DFT results

crystal; symmetry; case; functional; remark; result; expt.
monoclinic ZrSnO₄; P2/c; -; hybrid DFT (HSE06); -; calculated band gap Eg 5.24 eV; -
tetragonal CrO; P4₂/mmc; -; DFT (r2SCAN); -; average volume per atom 11.5 Å3/atom; -
MnP-type PtGe; Pnma; -; DFT (r2SCAN); -; average volume per atom 16.4 Å3/atom; volume = 16.08 Å³/atom (diffraction)
orthorhombic CsI₃; Pnma; -; r2SCAN+rVV10; -; "shear modulus μ 5 GPa; Young modulus 12 GPa"; -
rhombohedral Ta₂Be₁₇; R3̄m; -; DFT (r2SCAN); -; "shear modulus μ 169 GPa; Young modulus 367 GPa"; Young's modulus = 310 GPa (266 K)
Th2MgGe2; P4/mbm; (210) surface; DFT (r2SCAN); -; surface energy per unit area 1.13 J/m2; -
(110) tetragonal Ta₅Mo₄Co surface; P4/mmm; -; DFT (r2SCAN); -; work function 4.69 eV; -
orthorhombic LiHf₂N₃; Immm; neutral N monovacancy (V_N); DFT (r2SCAN); -; net magnetic moment of the vacancy supercell relative to the pristine supercell 0.00 Bohr magnetons; -
tetragonal Rb₂MgSnTe₄; I4̄2m; -; r2SCAN+rVV10; -; average volume per atom 35.7 Å3/atom; -
CuGaSeS; I212121; Fe on Ga's site; the study of a defect (r2SCAN, against HSE06's band edges); -; ΔEf of the defect at midgap under optimal growth conditions for its formation 0.17 eV; -
monoclinic ZrTe₃; P2₁/m; -; r2SCAN+D4; -; "crystallographic density Dx 6.58 g/cc; signed distance to the hull of all other phases (positive above) -10 meV atom⁻¹; density of states at the Fermi energy 0.30 per eV per atom"; density = 6970 kg/m³
Ba7Cu24ScO32; Cm; -; r2SCAN+U; the magnetic order is undecided; "maximum local moment m_max 0.63 Bohr magnetons; μ0M 0.11 T; Fermi-level spin polarization magnitude 47 %"; -